Simulation summary

Li$_2$ThSnSe$_4$ (P2/m, no. 10)
functional: TPSSh
theoretical lowest direct bandgap: 1.549 eV

TeOBr$_2$ (Pca2$_1$, no. 29)
functional: DD-r2SCANH+SOC
theoretical lowest direct bandgap: 3.139 eV

Zn$_3$Ga$_2$Se$_6$ (R3, no. 146), +1% strain applied along the [0001] axis
functional: HSE
theoretical lowest direct bandgap: 2.257 eV

ordered In$_{0.5}$Ga$_{0.5}$S$_{0.5}$Te$_{0.5}$ (P$\bar{3}$m1, no. 164), under biaxial strain of -1.5% in the (0001) plane
functional: HSE06+D3(BJ)
theoretical lowest direct bandgap: 0.384 eV
strain-induced change in total energy: 3.562 meV atom⁻¹
mean in-plane normal stress in the tension-positive convention: -1.491 GPa

YAgF$_4$ (P4/mmm, no. 123)
functional: GGA-PBEsol
theoretical lowest direct bandgap: 2.551 eV

alpha-MoO3 (Pnma)
functional: DSH
theoretical lowest direct bandgap: 5.142 eV
experimental value: MoO3 (orthorhombic alpha-MoO3, Pnma): smallest direct gap 3.2 eV (nanostructure, diffuse reflectance spectroscopy)

InSnGaF$_6$ (P3, no. 143)
functional: HSE
theoretical lowest direct bandgap: 4.046 eV
hole effective mass (harmonic mean over directions): 2.314 m_e

MgZn$_2$As$_2$ (P$\bar{3}$m1, no. 164)
functional: r2SCAN50
theoretical lowest direct bandgap: 3.813 eV

Li$_2$TlSbO$_4$ (I$\bar{4}$2m, no. 121)
functional: HSE
theoretical lowest direct bandgap: 3.154 eV
hole effective mass (harmonic mean over directions): 1.299 m_e
G$_{Hill}$: 11.84 GPa
VRH Young's modulus: 33.00 GPa
second-order elastic constant C$_{11}$: 84.04 GPa
second-order elastic constant C$_{12}$: 48.18 GPa

Mo3S4SeTe (Cm), at 6 GPa
functional: MGGAC
theoretical lowest direct bandgap: 1.263 eV

CaO2 (Pna21), -2% biaxial strain in the (001) plane
functional: vdW-DF-cx
theoretical lowest direct bandgap: 3.486 eV

MgIn$_4$As$_4$Se (R3m, no. 160)
functional: evGW0@r2SCAN
theoretical lowest direct bandgap: 0.632 eV

K$_2$BaMgP$_2$ (P$\bar{4}$m2, no. 115)
functional: TASK
theoretical lowest direct bandgap: 2.508 eV

Ca$_2$MgTe$_3$ (P$\bar{3}$m1, no. 164)
functional: DFT-LDA
theoretical lowest direct bandgap: 2.546 eV

zircon-type hafnium silicate, applied [110]–[001] shear of +3%
functional: HSE
theoretical lowest direct bandgap: 7.112 eV

Ba$_4$Hg$_2$BiAsSb$_2$ (Pm, no. 6)
functional: HSE
theoretical lowest direct bandgap: 0.363 eV